{"formula": "tetragonal AgGa2Se4", "sg": "No. 111", "case": "neutral selenium vacancy, cell size N_atoms = 28", "xc": "PBEsol", "DOS within ~0.4 eV of EF [states/eV per atom]": 0.338}
{"formula": "ordered W0.8Mo0.2S1.2Te0.8", "case": "two-dimensional (2D) nanosheet", "xc": "HSE06", "calculated largest gap near EF [eV]": 1.794, "calculated energy of the lowest unoccupied state relative to the highest occupied state [eV]": 1.794}
{"formula": "orthorhombic Sr2PtNi3Ge4", "sg": "No. 21", "xc": "r2SCAN", "a-axis length [Å]": 5.929, "b [Å]": 5.974, "unit cell dimension c [Å]": 10.02}
{"formula": "Y4PdZn2Al", "sg": "R-3m", "case": "(10-10) surface, 7.2 Å film", "xc": "r2SCAN+SOC", "WF [eV]": 3.24}
{"formula": "HfNb2Pd15Si3", "sg": "Cmmm", "xc": "PET-OMAD-S (machine-learned potential)", "polycrystalline transverse sound velocity [km s⁻¹]": 2.626, "Debye temperature from elastic constants [K]": 354.8}
{"formula": "trigonal Ti3Si5C8", "sg": "No. 156", "case": "silicon-site phosphorus (site 1 of 5), x_P = 5%", "xc": "HSE06", "remark": "doubtful: the k-mesh, or the interpolation on it, may be too coarse", "calculated largest gap near EF [eV]": 1.075, "total magnetic moment per cell [Bohr magnetons]": 1}
{"formula": "Hf6FeGe2", "sg": "P31m", "case": "neutral Hf vacancy (14-fold site), 27-atom cell, from the pure elements", "xc": "TM", "remark": "doubtful: it includes the strain energy of another functional's geometry", "defect formation energy [eV]": 3.17}
{"formula": "NbRhNi", "sg": "Amm2", "xc": "HSE06", "remark": "doubtful: it includes the strain energy of another functional's geometry", "formation energy from the elements [eV atom⁻¹]": -0.42}
{"formula": "MgSn2", "sg": "C2/m", "case": "(110) surface, 12.3 Å film", "xc": "LDA", "WF [eV]": 3.87}
{"formula": "monoclinic UCrO4", "sg": "No. 14", "xc": "MS-PBEl", "remark": "doubtful: it includes the strain energy of another functional's geometry", "formation energy from the elements [eV atom⁻¹]": -2.63}
{"formula": "orthorhombic ScHfZrAl3", "sg": "No. 44", "xc": "PET-OMAD-S (machine-learned potential)", "mean atomic volume [A^3/atom]": 18.6}
{"formula": "Fe3C-type Pt3Si", "xc": "PET-OMat-S (machine-learned potential)", "formation energy from the elements [eV atom⁻¹]": -0.50, "observed": "Pt3Si (phase not stated): formation enthalpy -211 kJ/mol (298 K)"}
{"formula": "orthorhombic lead(II) oxide (PbO)", "sg": "No. 62", "case": "two-dimensional (2D) nanosheet, 2-layer", "xc": "rev-vdW-DF2", "remark": "doubtful", "directional harmonic mean hole mass ⟨1/mh*⟩⁻¹ [m0]": 2.659}
{"formula": "rhombohedral Tl3TeO3F3", "sg": "No. 146", "case": "thallium-site cadmium (next to 3 F and 3 O), 1 in every 9 substituted", "xc": "DD-r2SCANH", "calculated energy of the lowest unoccupied state relative to the highest occupied state [eV]": 2.283, "total magnetic moment per cell [Bohr magnetons]": 1, "largest on-site spin moment [Bohr magnetons]": 0.312}
{"formula": "tetragonal Sc5Ir4Ga", "sg": "No. 123", "case": "(110) surface, 6.8 Å thin film", "xc": "PET-OMAD-S (machine-learned potential)", "surface energy σ [J m-2]": 1.76}
{"formula": "orthorhombic YScPd", "sg": "No. 62", "case": "(001) surface, 12.5 Å thin film", "xc": "r2SCAN", "DOS within ~0.2 eV of EF [states/eV per atom]": 1.156}
{"formula": "rhombohedral CsK4CuBi2", "sg": "No. 166", "xc": "PBEsol", "frequency of the highest optical mode at Γ in the computed cell [cm⁻¹]": 219.7, "E_mix (ref. Cs5CuBi2 and K5CuBi2, both R-3m) [meV/atom]": -5.969}
{"formula": "rhombohedral SrMgPd4Sn2", "sg": "No. 166", "xc": "PBEsol", "stiffness matrix element C33 [GPa]": 77.90, "stiffness matrix element C44 [GPa]": 29.50, "ν (Hill average)": 0.320, "polycrystalline P-wave velocity [km s⁻¹]": 3.852, "polycrystalline transverse sound velocity [km s⁻¹]": 1.982, "Debye temperature from elastic constants [K]": 245.2}
{"formula": "chalcopyrite silver gallium selenide", "sg": "No. 122", "case": "gallium-site iron, x_Fe = 10%", "xc": "HSE06", "calculated largest gap near EF [eV]": 1.438, "calculated energy of the lowest unoccupied state relative to the highest occupied state [eV]": 1.438, "total magnetic moment per cell [Bohr magnetons]": 5, "largest on-site spin moment [Bohr magnetons]": 3.883, "observed": "undoped AgGaSe2 (chalcopyrite, I-42d): band gap 1.8 eV (298 K)"}
{"formula": "monoclinic InGa5AlSb7", "sg": "No. 8", "case": "neutral antimony vacancy (site 7 of 7), cell size N_atoms = 28", "xc": "HSE06", "calculated energy of the lowest unoccupied state relative to the highest occupied state [eV]": 0.000}
{"formula": "W2Mo3S9Se", "case": "neutral S vacancy (site 8 of 9) in a sheet, 30-atom cell, from the pure elements", "xc": "optPBE-vdW", "remark": "doubtful: it includes the strain energy of another functional's geometry", "defect formation energy [eV]": 2.70}
{"formula": "tetragonal ordered Sr0.5Ca0.5IrSi", "sg": "No. 99", "case": "neutral silicon vacancy (site 1 of 2), cell size N_atoms = 24", "xc": "HISS", "DOS within ~0.4 eV of EF [states/eV per atom]": 0.371}
{"formula": "monoclinic platinum ditelluride (PtTe2)", "sg": "No. 12", "case": "two-dimensional (2D) nanosheet, layer number N = 1", "xc": "rVV10", "electron affinity χ [eV]": 4.24}
{"formula": "M-yttrium tantalate", "xc": "TASK", "calculated largest gap near EF [eV]": 5.268, "calculated energy of the lowest unoccupied state relative to the highest occupied state [eV]": 5.268, "observed": "band gap 5.0 eV (transmittance)"}
{"formula": "SrCu2AsSb", "sg": "P4/nmm", "case": "Sn substituting for Sb, 1 in 8", "xc": "r2SCAN", "energy of substitution [eV]": 0.68}
{"formula": "tetragonal VRh6Ga", "sg": "No. 123", "case": "neutral rhodium vacancy (next to 8 Rh and 4 V), 32-atom host supercell, chemical potentials taken from the elemental phases", "xc": "optB88-vdW", "remark": "doubtful: it includes the strain energy of another functional's geometry", "defect formation energy [eV]": 1.93}
{"formula": "tetragonal Y4Sc3", "sg": "No. 139", "case": "(110) surface, 12.1 Å thin film", "xc": "PBEsol", "WF [eV]": 2.87}
{"formula": "cubic MgNbRuAl", "sg": "No. 216", "case": "(110) surface, 13.3 Å thin film", "xc": "r2SCAN", "mean nearest-neighbor separation [Å]": 2.638, "slab thickness between the outermost nuclei [Å]": 12.75, "minimum atomic pair distance r_min [Å]": 2.540}
{"formula": "monoclinic InSb3Se6", "sg": "No. 11", "xc": "N12", "calculated Eg (direct) [eV]": 0.496}
{"formula": "tetragonal VRh2Ga", "sg": "No. 139", "case": "rhodium-site silver, 1 in every 16 substituted", "xc": "r2SCAN", "energy of substitution [eV]": 1.91}
{"formula": "monoclinic Bi2Se3O10", "sg": "No. 15", "case": "selenium-site tellurium (4-fold site), 1 in every 6 substituted", "xc": "HSE06", "remark": "doubtful: it includes the strain energy of another functional's geometry", "energy of substitution [eV]": 0.12}
{"formula": "tetragonal Sr2Pd4AuGa3", "sg": "No. 115", "xc": "rMS-RPBEl", "remark": "doubtful: it includes the strain energy of another functional's geometry", "formation energy from the elements [eV atom⁻¹]": -0.67}